lutetium palladium nickel germanide Lu$_2$PdNiGe$_2$ (space group Pmmn, orthorhombic); PBE; cell volume per atom 17.9 Å³/atom
Ni-Cu-Al compound NiCuAl$_2$ (space group R3m, rhombohedral); EAM (force field) (remark: doubtful: it relaxed to a cell whose proportions differ from the given one's by over 8%); cell volume per atom 14.1 Å³/atom
Rh-Cu-Al compound RhCuAl$_4$ (space group I422, tetragonal), +2% uniaxial strain along [110]; AM05; cell volume per atom 14.9 Å³/atom
ordered Ge$_{1.5}$Sn$_{1.5}$N$_4$ (space group P-6, hexagonal); PBE; cell volume per atom 14.7 Å³/atom
Cd$_6$S$_5$Se (space group P-3m1, trigonal); PBE; cell volume per atom 21.1 Å³/atom
ordered Ge$_{0.5}$Si$_{0.5}$O$_2$ (space group P3, trigonal), P3 order with 62% unlike pairs; rigid-ion Morse (force field); cell volume per atom 18.6 Å³/atom
niobium platinum selenide NbPtSe$_4$ (space group P2/m, monoclinic); GFN1-xTB (tight binding); cell volume per atom 18.2 Å³/atom
W2MoReS8 (space group P3m1), at 2 GPa; PBE+D3(BJ); cell volume per atom 16.6 Å³/atom
cobalt nickel silicide Co$_3$Ni$_2$Si$_{10}$ (space group Immm, orthorhombic), -1.2% uniaxial strain along [100]; PBE; cell volume per atom 12.9 Å³/atom
Al-Cu compound AlCu (space group P4/mmm, tetragonal), -2.25% uniaxial strain along [110]; EAM (force field) (remark: doubtful: it relaxed to a cell whose proportions differ from the given one's by over 8%); cell volume per atom 12.6 Å³/atom; vs experiment: unstrained AlCu (C2/m): volume 14.03 Å³/atom (diffraction)
Cd2SeTe (space group R3m); PBEsol; cell volume per atom 31.7 Å³/atom
CuScNF (space group P3m1, trigonal); WC; cell volume per atom 14.5 Å³/atom
ordered Sn$_{0.125}$Si$_{0.875}$ (space group P3m1, trigonal), +1.2% uniaxial strain along [0001]; r2SCAN; cell volume per atom 21.9 Å³/atom
Zr$_3$GeO$_8$ (space group Pmm2, orthorhombic); MACE-MPA-0 (machine-learned potential); cell volume per atom 11.5 Å³/atom; vs experiment: Zr3GeO8 (I-42m): volume 10.91 Å³/atom (diffraction)
hafnium tungsten oxide HfWO$_4$ (space group Pmn2$_1$, orthorhombic); PBE; cell volume per atom 12.2 Å³/atom
Ni-Mn compound NiMn (space group Amm2, orthorhombic); MEAM (force field); cell volume per atom 11.7 Å³/atom; vs experiment: NiMn (P4/mmm): volume 11.89 Å³/atom (diffraction)